Computed values

LDA predicts that Mg<sub>6</sub>S<sub>5</sub>Se [P3m1] ((10-10) in-plane biaxial strain of -1%) has a calculated smallest direct gap of 2.388 eV.

rev-vdW-DF2 predicts that CdI2-type hafnium disulphide has a calculated smallest direct gap of 1.849 eV.

PBE0@PBE gives H<sub>3</sub>AlO<sub>3</sub> [P2<sub>1</sub>2<sub>1</sub>2<sub>1</sub>] ((001) in-plane biaxial strain of +2%) a calculated smallest direct gap of 8.092 eV.

AM05 predicts that ordered Zn<sub>3</sub>Ga<sub>0.5</sub>Al<sub>1.5</sub>O<sub>6</sub> [Cm] ((001) in-plane biaxial strain of +1%) has a calculated smallest direct gap of 1.605 eV.

HSE06@PBE predicts that SnHfO<sub>4</sub> [P-4m2] has a calculated smallest direct gap of 3.402 eV.

PBE gives VTaO<sub>5</sub> [Pm] (at a pressure of 1.5 GPa) a calculated smallest direct gap of 1.294 eV.

PBE gives InRbS<sub>2</sub> [I-42d] (at a pressure of 4.5 GPa) a calculated smallest direct gap of 1.919 eV.

LDA gives HCdOCl [P6<sub>3</sub>mc] (ε = +2.4% along [11-20], all other strain components zero) a calculated smallest direct gap of 2.107 eV.

vdW-DF predicts that Sn<sub>2</sub>LaKO<sub>6</sub> [P4/mmm] has a calculated smallest direct gap of 1.932 eV.

In the lab, CuBr (F-43m) shows a band gap of 3.05 eV (zinc blende, 298 K). B3LYP predicts that gamma-cuprous bromide has a calculated smallest direct gap of 2.442 eV.

HSE06@PBE predicts that SiH [P-3m1] has a calculated smallest direct gap of 2.872 eV.

HSE03 predicts that VTaK<sub>2</sub>O<sub>6</sub> [P4/mmm] (constrained to the K<sub>2</sub>TaNbO<sub>6</sub> lattice) has a calculated smallest direct gap of 1.241 eV.

PBEsol gives HfSi<sub>3</sub>C<sub>4</sub> [P3m1] (at a pressure of 20 GPa) a calculated smallest direct gap of 1.244 eV.

Experimentally, CdTe (F-43m) has a band gap of 1.44 eV (cubic, direct). HSE06@PBE gives CdTe (cadmium(II) telluride) a calculated smallest direct gap of 1.459 eV.

HSE06@PBE predicts that Na2Zn2CSe [P4mm] (+1.5% uniaxial strain along [110]) has a calculated smallest direct gap of 1.256 eV.

Measurements on GeO2 (rutile, P42/mnm) at ambient pressure find a band gap of 4.68 eV. PBEsol gives rutile germanium oxide (at a pressure of 4 GPa) a calculated smallest direct gap of 1.786 eV.

HSE06 gives TlCsIBr [P4/mmm] a calculated smallest direct gap of 3.417 eV.

In experiments on InGaO3 (β-Ga2O3 type, C2/m), the band gap is 3.3 eV (approximate). PBEsol0 gives InGaO<sub>3</sub> [R-3] a calculated smallest direct gap of 4.187 eV.

Measurements on BAs (F-43m) find a smallest direct gap of 4.12 eV (298 K, ellipsometry). GW (G₀W₀@PBE) predicts that cubic boron monoarsenide [F-43m] has a calculated smallest direct gap of 4.066 eV.

HSE03 gives a sheet of ordered In<sub>0.75</sub>Ga<sub>0.25</sub>S (biaxial in-plane strain ε = -1%) a calculated smallest direct gap of 2.992 eV.

When unstrained RbH (Fm-3m) is measured, the band gap is 4.91 eV (powder, optical transmission). PBE gives B1 rubidium hydride ((001) in-plane biaxial strain of -0.75%) a calculated smallest direct gap of 2.913 eV.

HSE06 predicts that BiScO<sub>2</sub>Se [I4mm] has a calculated smallest direct gap of 2.709 eV.

HSEsol predicts that CuTe<sub>2</sub>Cl [P2<sub>1</sub>/c] has a calculated smallest direct gap of 1.318 eV.

Experiment gives GaP (F-43m) at ambient pressure a smallest direct gap of 2.9 eV (0 K). revTPSS gives GaP (gallium(III) phosphide) [P6<sub>3</sub>/mmc] (at a pressure of 1.5 GPa) a calculated smallest direct gap of 0.753 eV.